Calculated properties

MACE-MPA-0 (machine-learned potential) run on trigonal NbMoCSi (No. 156) finished: elastic constant C44 = 80.27 GPa, Poisson's ratio (Hill) = 0.358, longitudinal sound velocity v_l (polycrystalline) = 6.417 km/s, isotropic aggregate V_S = 3.018 km/s, θ_D from the mean sound velocity = 429.9 K
PET-OMAD-S (machine-learned potential) run on hexagonal mercury magnesium sulfide HgMgS₂ (No. 186) finished: elastic constant C44 = 12.84 GPa, Poisson's ratio (Hill) = 0.378, longitudinal sound velocity v_l (polycrystalline) = 3.926 km/s, isotropic aggregate V_S = 1.741 km/s, θ_D from the mean sound velocity = 203.1 K
PET-OMAD-S (machine-learned potential) run on MoGeC2 (P3m1) finished: elastic constant C44 = 16.07 GPa
GFN1-xTB (tight binding) run on trigonal Al₂PAs (No. 156) finished: elastic constant C44 = 27.61 GPa, Poisson's ratio (Hill) = 0.296, H_V (empirical estimate) = 4.900 GPa, longitudinal sound velocity v_l (polycrystalline) = 6.020 km/s, isotropic aggregate V_S = 3.243 km/s, θ_D from the mean sound velocity = 387.6 K
MACE-MPA-0 (machine-learned potential) run on Sr2ZrTiO6 (P4/mmm) finished: elastic constant C44 = 82.96 GPa
SevenNet-l3i5 (machine-learned potential) run on rhombohedral manganese indium gallium oxide MnInGaO₄ (No. 160) (remark: not the ground state) finished: elastic constant C44 = 35.36 GPa, Poisson's ratio (Hill) = 0.366, longitudinal sound velocity v_l (polycrystalline) = 5.748 km/s, isotropic aggregate V_S = 2.641 km/s, θ_D from the mean sound velocity = 380.3 K
PET-OMat-S (machine-learned potential) run on tetragonal cadmium magnesium telluride Cd₂MgTe₃ (No. 119) finished: elastic constant C44 = 17.53 GPa, Poisson's ratio (Hill) = 0.338, longitudinal sound velocity v_l (polycrystalline) = 3.243 km/s, isotropic aggregate V_S = 1.603 km/s, θ_D from the mean sound velocity = 162.7 K
DFT (r2SCAN) run on fluorite-type lanthanum dihydride finished: elastic constant C44 = 51.50 GPa, Poisson's ratio (Hill) = 0.260, longitudinal sound velocity v_l (polycrystalline) = 4.686 km/s, isotropic aggregate V_S = 2.670 km/s, θ_D from the mean sound velocity = 357.0 K; vs measured: Debye temperature 243 K
DFT (PBEsol) run on trigonal tin germanide SnGe₇ (No. 156) finished: elastic constant C44 = 33.85 GPa
SevenNet-0 (machine-learned potential) run on In2ScAlO4 (P-3m1) finished: elastic constant C44 = 15.01 GPa, Poisson's ratio (Hill) = 0.339, longitudinal sound velocity v_l (polycrystalline) = 5.106 km/s, isotropic aggregate V_S = 2.521 km/s, θ_D from the mean sound velocity = 350.9 K
Stillinger-Weber (force field) run on Zn2HgS2Se (P3m1) finished: elastic constant C44 = 25.24 GPa, Poisson's ratio (Hill) = 0.348, longitudinal sound velocity v_l (polycrystalline) = 4.349 km/s, isotropic aggregate V_S = 2.099 km/s, θ_D from the mean sound velocity = 249.4 K
DFT-LDA run on osbornite (titanium nitride) finished: elastic constant C44 = 182.3 GPa, Poisson's ratio (Hill) = 0.229, longitudinal sound velocity v_l (polycrystalline) = 10.41 km/s, isotropic aggregate V_S = 6.172 km/s, θ_D from the mean sound velocity = 975.8 K; vs measured: C44 163 GPa (cubic), Poisson's ratio 0.25, longitudinal speed of sound 9.4 km/s (Brillouin scattering), transverse speed of sound 5.72 km/s (Brillouin scattering), Debye temperature 636 K (B1, calorimetric, computed per mole of metal atoms only, low-temperature specific heat)
DFT (PBEsol) run on rhombohedral GeS (germanium monosulfide) (No. 160) finished: elastic constant C44 = 57.58 GPa, Poisson's ratio (Hill) = 0.202, longitudinal sound velocity v_l (polycrystalline) = 4.908 km/s, isotropic aggregate V_S = 2.999 km/s, θ_D from the mean sound velocity = 368.3 K
PET-OMat-S (machine-learned potential) run on trigonal SiWN₂ (No. 156) finished: elastic constant C44 = 135.2 GPa, Poisson's ratio (Hill) = 0.264, longitudinal sound velocity v_l (polycrystalline) = 7.175 km/s, isotropic aggregate V_S = 4.061 km/s, θ_D from the mean sound velocity = 612.9 K
GFN1-xTB (tight binding) run on wurtzite SiGe finished: elastic constant C44 = 29.94 GPa
SevenNet-l3i5 (machine-learned potential) run on rhombohedral ruthenium nickel germanide RuNiGe₄ (No. 166) finished: elastic constant C44 = 4.89 GPa, Poisson's ratio (Hill) = 0.472, longitudinal sound velocity v_l (polycrystalline) = 4.260 km/s, isotropic aggregate V_S = 0.986 km/s, θ_D from the mean sound velocity = 132.5 K
PET-OMAD-S (machine-learned potential) run on tetragonal PtZnSeTe (No. 123) finished: elastic constant C44 = 18.52 GPa, Poisson's ratio (Hill) = 0.353, longitudinal sound velocity v_l (polycrystalline) = 3.844 km/s, isotropic aggregate V_S = 1.832 km/s, θ_D from the mean sound velocity = 225.9 K
DFT (r2SCAN) run on cubic Pd (palladium) (No. 225) finished: elastic constant C44 = 63.23 GPa; vs measured: C44 71.7 GPa (single crystal)
SevenNet-0 (machine-learned potential) run on rhombohedral scandium gallium magnesium oxide ScGaMgO₄ (No. 160) finished: elastic constant C44 = 64.79 GPa, Poisson's ratio (Hill) = 0.321, longitudinal sound velocity v_l (polycrystalline) = 7.437 km/s, isotropic aggregate V_S = 3.817 km/s, θ_D from the mean sound velocity = 562.4 K
PET-MAD-S 1.6 (machine-learned potential) run on S (P3121) finished: elastic constant C44 = 4.06 GPa, Poisson's ratio (Hill) = 0.297; vs measured: S (amorphous, glassy): Poisson's ratio 0.379 (273 K)
PET-OMAD-S (machine-learned potential) run on rhombohedral Mg₆P₃As (No. 166) finished: elastic constant C44 = 41.48 GPa
DFT (PBEsol) run on fcc rhodium finished: elastic constant C44 = 212.4 GPa, Poisson's ratio (Hill) = 0.255, longitudinal sound velocity v_l (polycrystalline) = 6.471 km/s, isotropic aggregate V_S = 3.713 km/s, θ_D from the mean sound velocity = 516.5 K; vs measured: C44 184 GPa (single crystal), Poisson's ratio 0.27, longitudinal speed of sound 6190 m/s, transverse speed of sound 3.64 km/s, Debye temperature 480 K (compiled low-temperature limit)
SevenNet-l3i5 (machine-learned potential) run on tetragonal indium lithium oxide InLiO (No. 123) finished: elastic constant C44 = 37.45 GPa, Poisson's ratio (Hill) = 0.247, longitudinal sound velocity v_l (polycrystalline) = 5.212 km/s, isotropic aggregate V_S = 3.019 km/s, θ_D from the mean sound velocity = 419.4 K
DFT (PBE) run on trigonal CdHgSTe (No. 156) finished: elastic constant C44 = 10.78 GPa, Poisson's ratio (Hill) = 0.360, longitudinal sound velocity v_l (polycrystalline) = 3.014 km/s, isotropic aggregate V_S = 1.411 km/s, θ_D from the mean sound velocity = 149.2 K